r2SCAN gives a two-dimensional crystal of Sn2TeSSe2 (+1.5% biaxial strain in its plane) (remark: doubtful) an E_vac − EF of 5.39 eV.
r2SCAN predicts that Al3B5N8 in P3m1, trigonal (at 2 GPa) has a DOS within ~0.4 eV of EF of 0.161 states/eV per atom.
MACE-MPA-0 (machine-learned potential) gives IrPtCu2Al8 in C222 an arithmetic mean of the Voigt and Reuss shear moduli of 52.50 GPa and a Young's modulus (Voigt–Reuss–Hill average) of 140.9 GPa.
WC gives Ta2AuCu in Pmmm, orthorhombic an average volume per atom of 15.9 Å^3/atom.
SevenNet-l3i5 (machine-learned potential) gives Sn6SiO8 in P63mc, hexagonal (-2.4% biaxial strain in the (0001) plane) an average volume per atom of 18.5 Å^3/atom. As measured, unstrained Sn6SiO8 (P63mc) has a volume of 18.77 Å³/atom (diffraction).
PBEsol predicts that Sc3In3AlN7 in Cm has an average volume per atom of 11.4 Å^3/atom.
PET-OMat-S (machine-learned potential) predicts that InGaAlP3 in P3m1, trigonal has an average volume per atom of 22.6 Å^3/atom.
GW (G0W0@PBEsol) predicts that LiBaAs in P-6m2, hexagonal (+2.4% biaxial strain in the (0001) plane, other dimensions held) has a calculated band gap of 1.00 eV.
r2SCAN predicts that ordered WGe0.5Si1.5 in I41md, tetragonal (-1% uniaxial strain along [001]) has an energy difference ΔE with respect to the unstrained lattice of 2.270 meV per atom and a tension-positive uniaxial stress of -5.251 GPa.
LDA+U gives SnOS in P4/nmm a DOS within ~0.2 eV of EF of 0.434 states/eV per atom.
SevenNet-l3i5 (machine-learned potential) gives VWN2 in Pmm2, orthorhombic an average volume per atom of 9.7 Å^3/atom.
AM05 gives ordered ZnS0.5Se0.5 in R3m, rhombohedral an energy relative to the P-4m2 ordering of 2.840 meV per atom.
PBE predicts that La4InSnPb4 in P4/m has an average volume per atom of 32.5 Å^3/atom.
r2SCAN predicts that β-tritin tetranitride (started as P63/m) has a calculated band gap of 0.54 eV. As measured, Sn3N4 (γ, spinel, Fd-3m) has a band gap of 1.55 eV.
PET-MAD-S 1.6 (machine-learned potential) gives IrCuAl2 in P4/mmm, tetragonal a frequency of the lowest Γ-point optical mode (negative values denote imaginary frequencies) of 118.2 1/cm.
MACE-MPA-0 (machine-learned potential) predicts that Mg2ZrGeO6 in R3, rhombohedral has a K0 of 137 GPa.
r2SCAN+D3(BJ) gives indium(II) telluride (InTe) in Fm-3m, cubic (at 1 GPa) a DOS within ~0.2 eV of EF of 0.447 states/eV per atom and a Fermi-surface average of vF of 10.13 10⁵ m/s.
vdW-DF2 predicts that Ba3ZrTi2O9 in P4mm, tetragonal (at 15 GPa) has a calculated minimum vertical band gap of 2.080 eV.
PBE gives NbCo3 in Pm-3m, cubic (on the lattice of NbRu3) a DOS within ~0.2 eV of EF of 1.023 states/eV per atom, a Fermi-surface average of vF of 2.076 10⁵ m/s, a spin polarization around the Fermi energy of -90.92 % and a largest atomic spin magnetic moment of 0.845 Bohr magnetons.
LDA predicts that LaFeO3 in P3m1 has a magnetization M of 1.00 Bohr magnetons per atom. As measured, LaFeO3 (orthorhombic perovskite, Pnma) has a saturation moment per atom of 0.0088 μB (single crystal, in a saturating field, weak ferromagnetic moment of canted antiferromagnet).
PBEsol gives SiC7 in P-43m, cubic (remark: without LO-TO splitting) a top zone-centre optical mode of 1221 1/cm.
PET-OMat-S (machine-learned potential) gives Ir4PtNi2Al in R-3m a frequency of the lowest Γ-point optical mode (negative values denote imaginary frequencies) of 65.01 1/cm.
HSE03 gives Y2ScInN4 in I4/mmm, tetragonal a calculated minimum vertical band gap of 1.240 eV.
r2SCAN predicts that KSrZrNbO6 in P4/nmm, tetragonal (+0.75% biaxial strain in the (001) plane) has an average volume per atom of 13.8 Å^3/atom.
PBEsol predicts that CdZnTe2 in P3m1 (+0.75% uniaxial strain along [11-20]) (remark: without LO-TO splitting) has a top zone-centre optical mode of 175 1/cm.
PBEsol gives lead zirconium oxide (PbZrO3) in Amm2, orthorhombic (+0.75% uniaxial strain along [010]) a largest Pb–ligand distance in the first coordination shell of 2.644 angstrom and a mean strain normal to the load axis of -0.252 %.
revPBE+D3(BJ) predicts that ordered AlAs0.5Sb0.5 in R3m, rhombohedral has a reciprocal of the direction-averaged inverse hole effective mass of 0.216 m_e.
r2SCAN predicts that CdZn2O3 in Cm, monoclinic has a calculated minimum vertical band gap of 0.598 eV.
mBJ gives Sc5AlIn2N8 in P2, monoclinic (-0.75% biaxial strain in the (001) plane) a calculated minimum vertical band gap of 2.295 eV.
PBEsol predicts that ordered AlSe0.25S0.75 in Pm, monoclinic has a mean Al-site bond distance (CN = 4) of 2.400 angstrom.
HSE06 predicts that Ca4AlGa3Si4H4 in P3m1, trigonal has a calculated minimum vertical band gap of 1.471 eV.
PBEsol predicts that CdIn2GeO6 in P-6m2, hexagonal (at 10 GPa) has a calculated band gap of 0.00 eV.